cubic Laves phase HfFe2: theory against experiment

Net moment. Calculations give 1.076 μB/atom with WC, 1.067 μB/atom with DFT (PBE), 1.018 μB/atom with DFT (PBEsol), 1.054 μB/atom with DFT (LDA), 1.129 μB/atom with v2-sregTM, 1.022 μB/atom with LDA (VWN), 1.23 μB/atom with DFT (r2SCAN), 1.331 μB/atom with hybrid DFT (HSE06) and 1.236 μB/atom with r²SCAN+rVV10. In the lab it is 1.12 μB (saturation moment per atom, 4.2 K, saturation magnetization).

Lattice constant a. Calculations give 7.029 Å with DFT (r2SCAN) and 6.991 Å with DFT (PBE). Measurements give 7.028 Å (C15, 298 K).